Calculated properties

Experiment gives TiAg (P4/nmm) a formation enthalpy of -3.199 kJ/mol (powder, direct synthesis calorimetry). MACE-MPA-0 (machine-learned potential) gives B11 TiAg an E$_f$ of -0.1 eV/atom.
PBE gives a 2D sheet of NbSe$_2$ (space group No. 194) (number of layers: 1) (remark: doubtful: it includes the strain energy of another functional's geometry) an E$_f$ of -0.9 eV/atom.
LDA gives RuNiAl$_2$ (space group No. 123) (remark: doubtful: it includes the strain energy of another functional's geometry) an E$_f$ of -0.7 eV/atom.
PBE gives CoNiGe$_2$Si$_2$ (space group No. 160) (remark: doubtful: it includes the strain energy of another functional's geometry) an E$_f$ of -0.2 eV/atom.
PW91 predicts that Cd2Zn2Se3S (space group Fmm2) (remark: doubtful: it includes the strain energy of another functional's geometry) has an E$_f$ of -0.7 eV/atom.
PBEsol gives RuCoNi (space group No. 156) an E$_f$ of 0.2 eV/atom.
PET-OMat-S (machine-learned potential) predicts that HfMg (space group No. 187) has an E$_f$ of 0.2 eV/atom.
r2SCAN gives KFeCl$_4$ (space group No. 14) an E$_f$ of -1.5 eV/atom.
PBEsol gives Y2Sc6AlGaN10 (space group P1) an E$_f$ of -1.7 eV/atom.
WC predicts that YIrAl (space group No. 74) has an E$_f$ of -0.9 eV/atom.
PBE predicts that TiNbC$_2$ (space group No. 166) (remark: doubtful: it includes the strain energy of another functional's geometry) has an E$_f$ of -0.8 eV/atom.
MACE-MPA-0 (machine-learned potential) gives CoPtGe$_2$ (space group No. 31) an E$_f$ of -0.3 eV/atom.
LDA predicts that Ga4In4As3PSb4 (space group P3m1) (remark: doubtful: it includes the strain energy of another functional's geometry) has an E$_f$ of -0.1 eV/atom.
Experiment gives PbS (Fm-3m) a formation enthalpy of -24 kcal/mol (galena, 298 K). optB86b-vdW gives galena (PbS) (space group Fm-3m) (remark: doubtful: it includes the strain energy of another functional's geometry) an E$_f$ of -0.7 eV/atom.
PET-OMat-S (machine-learned potential) predicts that Hf2Ta3C5 (space group R-3m) has an E$_f$ of -0.8 eV/atom.
PBE predicts that Cs2ZrF6 (space group P-3m1) has an E$_f$ of -3.4 eV/atom.